## Bi2Pd3S2 in C2/m, #12, Pd-site Ni (site 2 of 3), site fraction 1/12
PBEsol results
substitution energy: 0.14 eV

## AlPd8 in I4/mmm, #139, (001) surface plane, 3.9-Å-thick slab
HSE06 results
calculated band gap: 0.00 eV

## 1T-PdS2 in P-3m1, #164
rVV10 results
volume: 18.3 Å³/atom
experimental value: PdS2 (Pbca): volume 18.99 Å³/atom (diffraction)

## Al3Ni2Co6Rh in Fmmm, #69, neutral Al-on-Co antisite defect (next to 4 Al, 4 Co and 4 Ni), supercell size: 36 atoms
PBEsol results
remark: doubtful: it relaxed to a cell whose proportions differ from the given one's by over 8%
density of states within about 0.4 eV of the Fermi level: 1.143 states/eV per atom
spin polarisation near the Fermi level: -44.15 %
net spin moment of the cell: 22.52 μB
largest spin moment on one atom: 1.272 μB